{"compound": "HfTi4Se5Te5", "space_group": "P3m1", "method": "rev-vdW-DF2", "atomic volume [Å3/atom]": 24.8}
{"compound": "cubic Mg2FeH6", "space_group": "Fm-3m, no. 225", "method": "BLYP", "atomic volume [Å3/atom]": 7.5, "measured": "volume = 7.38 Å³/atom (diffraction)"}
{"compound": "trigonal Cd2ZnS2Te", "space_group": "P3m1, no. 156", "method": "PBEsol", "atomic volume [Å3/atom]": 25.8}
{"compound": "rhombohedral Cd7HgS7Se", "space_group": "R3m, no. 160", "system": "under uniaxial strain of -1% in the [0001] direction", "method": "PBEsol", "atomic volume [Å3/atom]": 25.2}
{"compound": "In4AsSb3", "space_group": "I-42m", "method": "PBEsol", "atomic volume [Å3/atom]": 32.6}
{"compound": "tetragonal Ir5Ag", "space_group": "P4/mmm, no. 123", "method": "LDA", "atomic volume [Å3/atom]": 14.1}
{"compound": "tetragonal ordered CdSe0.5Te0.5", "space_group": "P-4m2, no. 115", "method": "Stillinger-Weber (force field)", "atomic volume [Å3/atom]": 30.7}
{"compound": "orthorhombic SrAuGe2", "space_group": "Cmcm, no. 63", "system": "(001) biaxial strain, ε = -1%", "method": "MACE-MPA-0 (machine-learned potential)", "atomic volume [Å3/atom]": 23.6}
{"compound": "monoclinic ScGa2AlN4", "space_group": "Pm, no. 6", "system": "at p = 2 GPa", "method": "r2SCAN", "atomic volume [Å3/atom]": 11.8}
{"compound": "Ta4IrZn3", "space_group": "Pmmm", "method": "PET-MAD-S 1.6 (machine-learned potential)", "atomic volume [Å3/atom]": 15.7}
{"compound": "CuMn2IO6", "space_group": "R3", "method": "CHGNet 0.3.0 (machine-learned potential)", "atomic volume [Å3/atom]": 12.6}
{"compound": "tetragonal Cs2GaInI6", "space_group": "P4/mmm, no. 123", "method": "r2SCAN", "atomic volume [Å3/atom]": 43.1}
{"compound": "trigonal CaVAsO6", "space_group": "P312, no. 149", "method": "PBEsol", "atomic volume [Å3/atom]": 11.8}
{"compound": "monoclinic Sn4PbHgSe6", "space_group": "C2/m, no. 12", "method": "PBEsol", "atomic volume [Å3/atom]": 26.1}
{"compound": "monoclinic HfNiSi3", "space_group": "P2/m, no. 10", "system": "(100) biaxial strain, ε = -1.6%", "method": "r2SCAN", "atomic volume [Å3/atom]": 14.4}
{"compound": "YbRuS3", "space_group": "Pnma", "method": "r2SCAN", "atomic volume [Å3/atom]": 18.0}
{"compound": "triclinic C34H20F4O2", "space_group": "P-1, no. 2", "system": "at p = 6 GPa", "method": "PET-MAD-S 1.6+D3(BJ) (machine-learned potential)", "atomic volume [Å3/atom]": 7.9, "measured": "C34H20F4O2 (P-1) at ambient pressure: volume = 10.09 Å³/atom (93 K, diffraction)"}
{"compound": "In2SeS", "space_group": "R3m", "method": "PBEsol+D3", "atomic volume [Å3/atom]": 27.0}
{"compound": "orthorhombic ordered Sn0.5Ge1.5Pb3", "space_group": "Imm2, no. 44", "method": "PBEsol", "atomic volume [Å3/atom]": 34.6}
{"compound": "UO2Br", "space_group": "Cmcm", "system": "+1.6% uniaxial strain along [100]", "method": "rVV10", "atomic volume [Å3/atom]": 21.4, "measured": "unstrained UO2Br (Cmcm): volume = 20.63 Å³/atom (diffraction)"}
{"compound": "BeO", "space_group": "P42/mnm", "method": "Tersoff (force field)", "atomic volume [Å3/atom]": 7.9, "measured": "volume = 6.97 Å³/atom (diffraction)"}
{"compound": "rock-salt ScP", "method": "MACE-MPA-0 (machine-learned potential)", "atomic volume [Å3/atom]": 18.7, "measured": "volume = 18.74 Å³/atom (diffraction)"}
{"compound": "V3Au", "space_group": "Pm-3m", "method": "LDA", "atomic volume [Å3/atom]": 13.6, "measured": "volume = 15.57 Å³/atom (diffraction)"}
{"compound": "tetragonal Fe4Pt", "space_group": "I4/m, no. 87", "method": "PBEsol", "atomic volume [Å3/atom]": 12.1}